First-principles data

| formula | symmetry | system | observed | theory | remark | result |
|---|---|---|---|---|---|---|
| LaYO3 | Imma | +2% biaxial strain in the (100) plane, other dimensions held | - | r2SCAN meta-GGA | - | conduction-band effective mass 0.76 m_0 |
| V2CTe | P6_3/mmc | - | - | HSE06 hybrid DFT | - | atomic volume 13.6 Å^3/atom |
| AgHg2GaTe4 | I-42m | - | - | PET-OMat-S (machine-learned potential) | - | elastic stiffness constant C44 20.87 GPa; Poisson's ratio (Hill) 0.317; vL (polycrystal) 2.889 km s⁻¹; polycrystalline shear wave velocity 1.495 km s⁻¹; Debye temperature derived from elastic moduli 153.4 K |
| NiPb4 | P3_121 | - | - | SevenNet-l3i5 (machine-learned potential) | - | isotropic shear modulus μ (Hill approximation) 7.74 GPa; polycrystalline Young's modulus (Hill) 21.68 GPa; elastic stiffness constant C11 44.67 GPa; elastic stiffness constant C12 28.90 GPa; elastic stiffness constant C13 30.93 GPa; elastic stiffness constant C33 56.85 GPa |
| Ge2Si11C | Imm2 | - | - | r2SCAN meta-GGA | - | a-axis length 3.755 Å; unit cell dimension b 3.759 Å; cell parameter along the c axis 37.35 Å; density ρ 2.937 g/cc; average distance from each atom to its closest neighbor 2.287 Å; d_min(C–first shell) 2.113 Å |
| EuCuSF | P4/nmm | uniaxial strain ∥ [001]: +2% | - | GGA-PBEsol | - | maximum spin magnetic moment on a single atom 6.615 μB; elastic strain energy 1.359 meV/atom; uniaxial normal stress (compression negative) 1.577 GPa |
| Pt2Ag | I4/mmm | - | - | GGA-PBEsol | - | formation energy per atom 0.03 eV per atom |
| Ni3Si | Pm-3m | +1% biaxial strain parallel to (110) | - | AM05 | - | average DOS within approximately ±0.2 eV of the Fermi level 0.568 states/eV per atom; mean carrier speed at the Fermi energy 1.476 10⁵ m/s; elastic strain energy 3.028 meV/atom; direction-averaged in-plane stress σip (positive for tension) 4.522 GPa |
| Zr4As3O | Cmmm | - | - | DFT-LDA | doubtful: it includes the strain energy of another functional's geometry | formation energy per atom -1.45 eV per atom |
| SrCdYTaO6 | F-43m | keeping the SrMgYTaO6 lattice | - | GGA-PBEsol | doubtful | harmonic mean of the directional hole effective masses 0.562 m_0 |
| CsCrS2O8 | P-3 | - | - | HSE06 hybrid DFT | - | calculated VBM–CBM gap 5.05 eV |
| MgMn3SSe3 | P3m1 | - | - | PET-OMat-S (machine-learned potential) | - | elastic stiffness constant C44 13.43 GPa; Poisson's ratio (Hill) 0.362; vL (polycrystal) 4.353 km s⁻¹; polycrystalline shear wave velocity 2.022 km s⁻¹; Debye temperature derived from elastic moduli 230.8 K |
| Ba2NbMoO6 | Fm-3m | - | - | GGA-PBEsol | not the ground state | formation energy per atom -2.73 eV per atom |
| C5FeO5 | C2/c | - | - | rev-vdW-DF2 | doubtful: it includes the strain energy of another functional's geometry | formation energy per atom -0.74 eV per atom |
| Xe | P6_3/mmc | - | - | DFT-LDA | - | conduction-band effective mass 0.33 m_0 |
| Hf2Al2C3 | C2/m | on the lattice of Hf2V2C3 | - | r2SCAN meta-GGA | - | average DOS within approximately ±0.2 eV of the Fermi level 0.235 states/eV per atom |
| ordered Cs0.5Rb0.5O | C222_1 | ordered C2 structure with 75% unlike-atom pairs | - | r2SCAN meta-GGA | - | relative energy E_rel (reference: C2/c ordering) 0.322 meV/atom |
| URh2Si2 | I4/mmm | +3.6% biaxial strain in the (110) plane | unstrained URh2Si2 (I4/mmm): volume = 16.08 Å³/atom (diffraction) | GGA-PBEsol | - | atomic volume 16.6 Å^3/atom |
| SrPbBi2 | P4/mmm | - | - | DFT-LDA | without LO-TO splitting | highest Γ-point phonon frequency 127 cm⁻¹ |
| Bi3SbTe3 | P21/m | - | - | TPSS | doubtful: it includes the strain energy of another functional's geometry | formation energy per atom -0.12 eV per atom |
| CsLiIrCl6 | P312 | - | - | GGA-PBEsol | - | a-axis length 6.291 Å; cell parameter along the c axis 7.700 Å; density ρ 3.427 g/cc; average distance from each atom to its closest neighbor 2.457 Å |
| Li2Sn3GeTe6 | C2/m | - | - | r2SCAN meta-GGA | - | a-axis length 18.75 Å; unit cell dimension b 4.278 Å; cell parameter along the c axis 8.647 Å; density ρ 5.950 g/cc; average distance from each atom to its closest neighbor 2.982 Å; angle β between the conventional lattice vectors a and c 103.5 ° |
| C9H5F3MoO3 | P1 | pressure: 2 GPa | - | r2SCAN+D3(BJ) | - | distance from H to its farthest first-shell neighbor 1.076 Å |
| MnFe4Co4Ni | P4mm | -1.5% uniaxial strain along [110] | - | GGA-PBEsol | - | atomic volume 10.3 Å^3/atom |